Computed values

A nanosheet of PbSiN2 (space group P3m1) (3 monolayers) was studied in SCAN (remark: doubtful), where its vacuum work function equals 6.11 eV. Al3SbAs2 (space group P3m1) was studied in PET-MAD-S 1.6 (machine-learned potential), where its ΔH_f equals -0.46 eV/atom. Within HSE06, Sb substituting for S (SbS) in 2H-tungsten(IV) sulfide (space group P63/mmc) (1-in-16 doping, with +2.4% equibiaxial strain parallel to (0001)) is found to have a calculated max. energy gap near E_F of 0.799 eV and a calculated occupied-unoccupied gap of 0.000 eV. Experimentally, undoped WS2 (P63/mmc) has a band gap of 1.35 eV (indirect, bulk). Within PBE, the (11-20) surface of PdNiSi4 (space group R-3m) (7.9 Å film) is found to have a vacuum work function of 4.59 eV. Within PBEsol, metallic silver (space group Fm-3m) is found to have an atomic volume of 16.6 Å³/atom. Experiment gives it a volume of 17.06 Å³/atom (diffraction). A nanosheet of Ga2SeS (space group R3m) (2 monolayers) was studied in rev-vdW-DF2 (remark: doubtful), where its CBM depth below vacuum equals 4.12 eV. Within PBEsol, TaSi3C4 (space group P3m1) is found to have a lattice parameter a of 3.135 Å, a c of 10.60 Å, a ρ of 5.765 g/cm³, an average nearest-neighbor distance of 1.920 Å and a minimum nearest-neighbour distance of 1.895 Å. Within HSE06@PBE, the (010) surface of RbAuBr3 (space group C2/m) (7.5 Å film) is found to have a calculated E_g (direct) of 2.200 eV. Within LDA, ScInSiGeO7 (space group P1) (remark: doubtful) is found to have a harmonic average of the effective mass of holes over crystal directions of 2.086 m0. Within PBE+D3, the (100) surface of KAg2AsO4 (space group I-42m) (t_film = 14.7 Å) is found to have an E_vac − E_VBM of 5.24 eV. C substituting for N (CN) (next to 5 Mo and 1 W) in WMo3N4 (space group Fmm2) (1 out of 12) was studied in AM05, where its DOS near E_F (about ±0.4 eV) equals 0.500 states/eV per atom. Se substituting for I (SeI) (site 1 of 2) in 4H-cadmium diiodide (1 out of 16) was studied in PBE+D3(BJ), where its substitutional energy equals 1.94 eV.